When Os2Sc in P63/mmc is calculated with LDA, the volume per atom is 16 Å^3/atom. We ran PBE0 on Au2Nb in P6/mmm and found that its unit cell dimension a is 4.661 Å and its unit cell dimension c is 2.722 Å. Experiment gives it a = 4.61, c = 2.72 Å (diffraction). When α-Sm in R-3m is calculated with SCAN, the P-wave velocity is 2.92 km s⁻¹, the shear wave velocity is 1.66 km s⁻¹ and the Debye temperature TD is 171 K. Measurements on Sm (R-3m) find a longitudinal speed of sound of 2.875 km/s (293 K), a transverse speed of sound of 1.618 km/s (293 K) and a Debye temperature of 147 K (calorimetric). We ran rev-vdW-DF2 on xenotime O4PTm and found that its volume per atom is 12 Å^3/atom. When it is measured, the volume is 11.62 Å³/atom (diffraction).